ScTiNi2 (space group P4/mmm); DFT-PBEsol; lowest zone-centre optic mode frequency (negative when imaginary): 130.0 1/cm
BaMgPd2Zn2 (space group P-3m1); PET-OMAD-S (machine-learned potential); lowest zone-centre optic mode frequency (negative when imaginary): 57.29 1/cm
Ti2CuAl8 (space group P4/mmm); SevenNet-0 (machine-learned potential); lowest zone-centre optic mode frequency (negative when imaginary): 72.96 1/cm
cubic CaHfF6; DFT-PBEsol; lowest zone-centre optic mode frequency (negative when imaginary): 29.73 1/cm
Nb8Ir (space group I4/mmm); DFT-r2SCAN; lowest zone-centre optic mode frequency (negative when imaginary): 99.32 1/cm
ordered BeCd0.5Zn1.5Te3 (space group P3m1), shear strain of +1.5% between the [1-100] and [11-20] directions; DFT-PBEsol; lowest zone-centre optic mode frequency (negative when imaginary): 24.54 1/cm
orthorhombic CrB; CHGNet 0.3.0 (machine-learned potential); lowest zone-centre optic mode frequency (negative when imaginary): 137.8 1/cm
Pb3HgSTe3 (space group R3m); DFT-PBEsol; lowest zone-centre optic mode frequency (negative when imaginary): 37.72 1/cm
Ga3BP4 (space group P-4m2), +1.5% biaxial strain in the (001) plane; GFN1-xTB (tight binding); lowest zone-centre optic mode frequency (negative when imaginary): 74.14 1/cm
NaBiTi2O6 (space group P4mm); DFT-PBEsol; lowest zone-centre optic mode frequency (negative when imaginary): 67.46 1/cm; orientationally averaged electronic relative permittivity ε_r,∞: 5.838; direction-averaged n(0): 2.416; refractive index difference n_e − n_o: -0.099; vs observed: NaBiTi2O6 (alloy, R3c): refractive index 2.321 (film, transmission fringes)
TiV2Cr (space group P4/mmm); DFT-r2SCAN; lowest zone-centre optic mode frequency (negative when imaginary): 93.23 1/cm
TiRu2 (space group Fd-3m), in the TiCo2 lattice; HISS+SOC; lowest zone-centre optic mode frequency (negative when imaginary): -168.2 1/cm